In the lab, ZnGa2O4 (Fd-3m) shows a thermal conductivity of 22.1 W/(m K) (single crystal, 295 K, laser flash diffusivity). With Boltzmann equation in the hybrid HSE06, we obtain for spinel ZnGa2O4 (Fd-3m) a share of the lattice thermal conductivity that is tunnelling between modes at 300 K by the Boltzmann equation in HSE06 of 3.15 %, a ratio of the best direction's lattice thermal conductivity to the worst's at 300 K by the Boltzmann equation in HSE06 of 1.00, a lattice thermal conductivity in HSE06 at 300 K in the worst direction of 23.3 W/(m K), a mean width of the phonons, as a share of their frequency, at 300 K by the Boltzmann equation in HSE06 of 1.59 % and a mean lattice thermal conductivity at 300 K by the Boltzmann equation in HSE06 of 23.34 W/(m K).
Calculations on Ho3OsO7 (No. 20) with Boltzmann equation in the hybrid HSE06 yield a share of the lattice thermal conductivity that is tunnelling between modes at 300 K by the Boltzmann equation in HSE06 of 24.21 % and a mean width of the phonons, as a share of their frequency, at 300 K by the Boltzmann equation in HSE06 of 4.05 %.
With Boltzmann equation in the hybrid HSE06, we obtain for K2TeS3 (P21/c) a share of the lattice thermal conductivity that is tunnelling between modes at 300 K by the Boltzmann equation in HSE06 of 28.12 %, a ratio of the best direction's lattice thermal conductivity to the worst's at 300 K by the Boltzmann equation in HSE06 of 1.92, a lattice thermal conductivity in HSE06 at 300 K in the worst direction of 0.361 W/(m K), a mean width of the phonons, as a share of their frequency, at 300 K by the Boltzmann equation in HSE06 of 5.80 % and a mean lattice thermal conductivity at 300 K by the Boltzmann equation in HSE06 of 0.54 W/(m K).
Calculations on CdGa4Sb4Se (No. 160) with Boltzmann equation in the hybrid HSE06 yield a share of the lattice thermal conductivity that is tunnelling between modes at 300 K by the Boltzmann equation in HSE06 of 0.75 %, a ratio of the best direction's lattice thermal conductivity to the worst's at 300 K by the Boltzmann equation in HSE06 of 1.63, a lattice thermal conductivity in its worst direction at 300 K by the Boltzmann equation in HSE06 of 8.08 W/(m K), a mean width of the phonons, as a share of their frequency, at 300 K by the Boltzmann equation in HSE06 of 0.81 %, a mean lattice thermal conductivity at 300 K by the Boltzmann equation in HSE06 of 11.48 W/(m K) and a mean lattice thermal conductivity in HSE06 at 300 K in grains of 20 nm of 2.5 W/(m K).
With Boltzmann equation in the hybrid HSE06, we obtain for alpha-Ga4GeO8 (No. 12) a share of the lattice thermal conductivity that is tunnelling between modes at 300 K by the Boltzmann equation in HSE06 of 2.58 %, a ratio of the best direction's lattice thermal conductivity to the worst's at 300 K by the Boltzmann equation in HSE06 of 2.41, a lattice thermal conductivity in its worst direction at 300 K by the Boltzmann equation in HSE06 of 9.18 W/(m K), a mean width of the phonons, as a share of their frequency, at 300 K by the Boltzmann equation in HSE06 of 1.46 % and a mean lattice thermal conductivity in HSE06 at 300 K of 14.9 W/(m K).
Calculations on Zn2GeS4 (I-42m) with Boltzmann equation in the hybrid HSE06 yield a share of the lattice thermal conductivity that is tunnelling between modes at 300 K by the Boltzmann equation in HSE06 of 0.65 %, a ratio of the best direction's lattice thermal conductivity to the worst's at 300 K by the Boltzmann equation in HSE06 of 1.62, a lattice thermal conductivity in its worst direction at 300 K by the Boltzmann equation in HSE06 of 10.49 W/(m K), a mean width of the phonons, as a share of their frequency, at 300 K by the Boltzmann equation in HSE06 of 1.46 % and a mean lattice thermal conductivity in HSE06 at 300 K of 12.7 W/(m K).
With Boltzmann equation in the hybrid HSE06, we obtain for In2HfO5 (No. 62) a share of the lattice thermal conductivity that is tunnelling between modes at 300 K by the Boltzmann equation in HSE06 of 27.73 %, a ratio of the best direction's lattice thermal conductivity to the worst's at 300 K by the Boltzmann equation in HSE06 of 1.41, a lattice thermal conductivity in its worst direction at 300 K by the Boltzmann equation in HSE06 of 2.05 W/(m K), a mean width of the phonons, as a share of their frequency, at 300 K by the Boltzmann equation in HSE06 of 6.06 % and a mean lattice thermal conductivity in HSE06 at 300 K of 2.55 W/(m K).
With Boltzmann equation in the hybrid HSE06, we obtain for Li2CdSnS4 (No. 31) a share of the lattice thermal conductivity that is tunnelling between modes at 300 K by the Boltzmann equation in HSE06 of 1.87 %, a ratio of the best direction's lattice thermal conductivity to the worst's at 300 K by the Boltzmann equation in HSE06 of 2.31, a lattice thermal conductivity in its worst direction at 300 K by the Boltzmann equation in HSE06 of 3.53 W/(m K), a mean width of the phonons, as a share of their frequency, at 300 K by the Boltzmann equation in HSE06 of 1.37 % and a mean lattice thermal conductivity in HSE06 at 300 K of 5.96 W/(m K).
With Boltzmann equation in the hybrid HSE06, we obtain for Mg3ZnO4 (Pm-3m) a share of the lattice thermal conductivity that is tunnelling between modes at 300 K by the Boltzmann equation in HSE06 of 2.93 %, a ratio of the best direction's lattice thermal conductivity to the worst's at 300 K by the Boltzmann equation in HSE06 of 1.00, a lattice thermal conductivity in its worst direction at 300 K by the Boltzmann equation in HSE06 of 22.13 W/(m K), a mean width of the phonons, as a share of their frequency, at 300 K by the Boltzmann equation in HSE06 of 1.60 %, a mean lattice thermal conductivity at 300 K by the Boltzmann equation in HSE06 of 22.13 W/(m K) and a mean lattice thermal conductivity in HSE06 at 300 K in grains of 20 nm of 6.96 W/(m K).
Measurements on ScBO3 (R-3c) find a thermal conductivity of 23 W/(m K) (along c, 300 K, absolute steady-state longitudinal heat flow). With Boltzmann equation in the hybrid HSE06, we obtain for calcite-type scandium borate a share of the lattice thermal conductivity that is tunnelling between modes at 300 K by the Boltzmann equation in HSE06 of 2.00 %, a ratio of the best direction's lattice thermal conductivity to the worst's at 300 K by the Boltzmann equation in HSE06 of 1.06, a lattice thermal conductivity in its worst direction at 300 K by the Boltzmann equation in HSE06 of 17.74 W/(m K), a mean width of the phonons, as a share of their frequency, at 300 K by the Boltzmann equation in HSE06 of 1.10 % and a mean lattice thermal conductivity in HSE06 at 300 K of 18.45 W/(m K).
With Boltzmann equation in the hybrid HSE06, we obtain for CdSnSbP (Cc) a share of the lattice thermal conductivity that is tunnelling between modes at 300 K by the Boltzmann equation in HSE06 of 1.00 %, a ratio of the best direction's lattice thermal conductivity to the worst's at 300 K by the Boltzmann equation in HSE06 of 1.18, a lattice thermal conductivity in its worst direction at 300 K by the Boltzmann equation in HSE06 of 6.58 W/(m K), a mean width of the phonons, as a share of their frequency, at 300 K by the Boltzmann equation in HSE06 of 0.90 % and a mean lattice thermal conductivity in HSE06 at 300 K of 7.07 W/(m K).
With Boltzmann equation in the hybrid HSE06, we obtain for Mg2NCl (magnesium nitride chloride) (No. 166) a share of the lattice thermal conductivity that is tunnelling between modes at 300 K by the Boltzmann equation in HSE06 of 2.50 %, a ratio of the best direction's lattice thermal conductivity to the worst's at 300 K by the Boltzmann equation in HSE06 of 2.54, a lattice thermal conductivity in its worst direction at 300 K by the Boltzmann equation in HSE06 of 4.42 W/(m K), a mean width of the phonons, as a share of their frequency, in HSE06 at 300 K of 2.3 % and a mean lattice thermal conductivity in HSE06 at 300 K of 8.94 W/(m K).
In the lab, B6As (R-3m) shows a thermal conductivity of 1.2 W/(cm K) (boron carbide type, rhombohedral, 300 K, crystal orientation not reported). Calculations on B6As (R-3m) with Boltzmann equation in the hybrid HSE06 yield a share of the lattice thermal conductivity that is tunnelling between modes at 300 K by the Boltzmann equation in HSE06 of 0.00 %, a ratio of the best direction's lattice thermal conductivity to the worst's at 300 K by the Boltzmann equation in HSE06 of 1.23, a lattice thermal conductivity in its worst direction at 300 K by the Boltzmann equation in HSE06 of 132.22 W/(m K), a mean width of the phonons, as a share of their frequency, at 300 K by the Boltzmann equation in HSE06 of 0.20 % and a mean lattice thermal conductivity in HSE06 at 300 K of 152.9 W/(m K).
With Boltzmann equation in the hybrid HSE06, we obtain for LiNbN2 (Pnma) a share of the lattice thermal conductivity that is tunnelling between modes at 300 K by the Boltzmann equation in HSE06 of 4.74 %, a ratio of the lattice thermal conductivity in HSE06 at 300 K in the best direction to that in the worst of 1.99, a lattice thermal conductivity in HSE06 at 300 K in the worst direction of 6.63 W/(m K), a mean width of the phonons, as a share of their frequency, in HSE06 at 300 K of 2.3 % and a mean lattice thermal conductivity at 300 K by the Boltzmann equation in HSE06 of 9.09 W/(m K).
Calculations on NiSO4 (Cmcm) with Boltzmann equation in the hybrid HSE06 yield a share of the lattice thermal conductivity that is tunnelling between modes at 300 K by the Boltzmann equation in HSE06 of 3.07 % and a mean width of the phonons, as a share of their frequency, at 300 K by the Boltzmann equation in HSE06 of 1.56 %.
Calculations on VSO4 (No. 63) with Boltzmann equation in the hybrid HSE06 yield a share of the lattice thermal conductivity that is tunnelling between modes at 300 K by the Boltzmann equation in HSE06 of 2.04 % and a mean width of the phonons, as a share of their frequency, at 300 K by the Boltzmann equation in HSE06 of 1.23 %.
With Boltzmann equation in the hybrid HSE06, we obtain for CrTiSbO6 (No. 102) a share of the lattice thermal conductivity that is tunnelling between modes at 300 K by the Boltzmann equation in HSE06 of 2.35 % and a mean width of the phonons, as a share of their frequency, at 300 K by the Boltzmann equation in HSE06 of 1.10 %.
Calculations on ZnTiNb2O8 (No. 3) with Boltzmann equation in the hybrid HSE06 yield a share of the lattice thermal conductivity that is tunnelling between modes at 300 K by the Boltzmann equation in HSE06 of 23.15 %, a ratio of the best direction's lattice thermal conductivity to the worst's at 300 K by the Boltzmann equation in HSE06 of 2.42, a lattice thermal conductivity in its worst direction at 300 K by the Boltzmann equation in HSE06 of 1.82 W/(m K), a mean width of the phonons, as a share of their frequency, at 300 K by the Boltzmann equation in HSE06 of 4.33 %, a mean lattice thermal conductivity at 300 K by the Boltzmann equation in HSE06 of 3.13 W/(m K) and a mean lattice thermal conductivity in HSE06 at 300 K in grains of 20 nm of 2.16 W/(m K).
Calculations on SmAlO3 (samarium aluminate) (No. 62) with Boltzmann equation in the hybrid HSE06 yield a share of the lattice thermal conductivity that is tunnelling between modes at 300 K by the Boltzmann equation in HSE06 of 7.51 %, a ratio of the best direction's lattice thermal conductivity to the worst's at 300 K by the Boltzmann equation in HSE06 of 1.23, a lattice thermal conductivity in its worst direction at 300 K by the Boltzmann equation in HSE06 of 8.33 W/(m K), a mean width of the phonons, as a share of their frequency, at 300 K by the Boltzmann equation in HSE06 of 1.93 %, a mean lattice thermal conductivity at 300 K by the Boltzmann equation in HSE06 of 9.06 W/(m K) and a mean lattice thermal conductivity in HSE06 at 300 K in grains of 20 nm of 3.77 W/(m K).
With Boltzmann equation in the hybrid HSE06, we obtain for Cu2CdIn2Se5 (Cm) a share of the lattice thermal conductivity that is tunnelling between modes at 300 K by the Boltzmann equation in HSE06 of 3.20 %, a ratio of the best direction's lattice thermal conductivity to the worst's at 300 K by the Boltzmann equation in HSE06 of 1.18, a lattice thermal conductivity in its worst direction at 300 K by the Boltzmann equation in HSE06 of 4.27 W/(m K), a mean width of the phonons, as a share of their frequency, at 300 K by the Boltzmann equation in HSE06 of 3.90 % and a mean lattice thermal conductivity in HSE06 at 300 K of 4.55 W/(m K).
With Boltzmann equation in the hybrid HSE06, we obtain for CaSc2O4 (Pnma) a share of the lattice thermal conductivity that is tunnelling between modes at 300 K by the Boltzmann equation in HSE06 of 10.29 %, a ratio of the best direction's lattice thermal conductivity to the worst's at 300 K by the Boltzmann equation in HSE06 of 2.39, a lattice thermal conductivity in its worst direction at 300 K by the Boltzmann equation in HSE06 of 4.64 W/(m K), a mean width of the phonons, as a share of their frequency, in HSE06 at 300 K of 1.9 % and a mean lattice thermal conductivity at 300 K by the Boltzmann equation in HSE06 of 6.80 W/(m K).
With Boltzmann equation in the hybrid HSE06, we obtain for BaCuScS3 (No. 63) a share of the lattice thermal conductivity that is tunnelling between modes at 300 K by the Boltzmann equation in HSE06 of 6.09 %, a ratio of the best direction's lattice thermal conductivity to the worst's at 300 K by the Boltzmann equation in HSE06 of 1.89, a lattice thermal conductivity in its worst direction at 300 K by the Boltzmann equation in HSE06 of 2.16 W/(m K), a mean width of the phonons, as a share of their frequency, at 300 K by the Boltzmann equation in HSE06 of 2.36 % and a mean lattice thermal conductivity in HSE06 at 300 K of 2.9 W/(m K).
Calculations on InAl3P4 (No. 215) with Boltzmann equation in the hybrid HSE06 yield a share of the lattice thermal conductivity that is tunnelling between modes at 300 K by the Boltzmann equation in HSE06 of 0.65 %, a ratio of the best direction's lattice thermal conductivity to the worst's at 300 K by the Boltzmann equation in HSE06 of 1.00, a lattice thermal conductivity in its worst direction at 300 K by the Boltzmann equation in HSE06 of 36.30 W/(m K), a mean width of the phonons, as a share of their frequency, at 300 K by the Boltzmann equation in HSE06 of 0.40 %, a mean lattice thermal conductivity at 300 K by the Boltzmann equation in HSE06 of 36.30 W/(m K) and a mean lattice thermal conductivity in HSE06 at 300 K in grains of 20 nm of 6.43 W/(m K).
With Boltzmann equation in the hybrid HSE06, we obtain for calcium ferrite-type CaAl2O4 (Pnma) a share of the lattice thermal conductivity that is tunnelling between modes at 300 K by the Boltzmann equation in HSE06 of 5.86 %, a ratio of the lattice thermal conductivity in HSE06 at 300 K in the best direction to that in the worst of 2.32, a lattice thermal conductivity in HSE06 at 300 K in the worst direction of 9.26 W/(m K), a mean width of the phonons, as a share of their frequency, in HSE06 at 300 K of 1.1 % and a mean lattice thermal conductivity at 300 K by the Boltzmann equation in HSE06 of 13.60 W/(m K).